Simulation summary

| compound | symmetry | theory | remark | E$_{form}$ [eV per atom] | experiment |
|---|---|---|---|---|---|
| orthorhombic Ga$_2$Pd$_2$GdSi | Cmmm | r²SCAN | - | -0.74 | - |
| PdNi4S8 | F-43m | WC | doubtful: it includes the strain energy of another functional's geometry | -0.40 | - |
| trigonal HfP$_2$O$_6$Cl$_2$ | P$\bar{3}$m1 | MS2 | doubtful: it includes the strain energy of another functional's geometry | -2.26 | - |
| scheelite-type calcium molybdate | I4$_1$/a | AM05 | doubtful: it includes the strain energy of another functional's geometry | -2.58 | formation enthalpy = -1546 kJ/mol (298 K, Kubaschewski's thermochemical tables) |
| monoclinic HgCd$_5$S$_5$Se | Pm | PBEsol | - | -0.53 | - |
| rhombohedral Sb$_4$Te$_3$ | R$\bar{3}$m | PBEsol | - | -0.08 | - |
| trigonal CoRh | P3m1 | LDA | doubtful: it includes the strain energy of another functional's geometry | 0.11 | - |
| orthorhombic Pt$_6$MnMg$_5$ | Immm | r²SCAN | - | -0.88 | - |